Calculated properties

crystal; space group; functional; atomic volume [Å³/atom]; experimental value
Hf3TaNi2; Fmm2; PBEsol; 16.6; -
Sc2ZrCo3; P4/mmm, tetragonal; r2SCAN; 15.9; -
HgAl2Ga2Sb4Te; Pm, monoclinic; r2SCAN; 30.3; -
LaLu3Al4O12; Im-3m, cubic; PBEsol; 10.0; -
TiW8; I4/mmm, tetragonal; SevenNet-0 (machine-learned potential); 16.2; -
CsTl2NbSe4; I-42m, tetragonal; PBEsol; 32.5; -
Ag3AuCd2O8; P-1; HSE06; 12.5; -
PbGaF5; C2/c, monoclinic; PBEsol; 16.1; -
TlMnCl3 (thallium manganese chloride); Pnma, orthorhombic; PET-OMat-S (machine-learned potential); 26.4; -
WInO4; P-3m1; PBEsol; 18.0; -
Ba6Mg6In4GaGe; P-62m, hexagonal; PET-MAD-S 1.6 (machine-learned potential); 32.5; -
monoclinic copper germanium sulfide; -; r2SCAN; 18.3; -
Sr2ZnPBi; Cmc2_1, orthorhombic; r²SCAN+rVV10; 28.7; -
CuAg3Zn2Si2S8; C2, monoclinic; PET-MAD-S 1.6+D3(BJ) (machine-learned potential); 19.6; -
MgS (magnesium sulfide); Cmc2_1, orthorhombic; PET-OMAD-S (machine-learned potential); 22.5; MgS (Fm-3m): volume = 17.61 Å³/atom (diffraction)
ScNbO4 (scandium niobate); C2/c, monoclinic; r²SCAN+D3(BJ); 10.8; -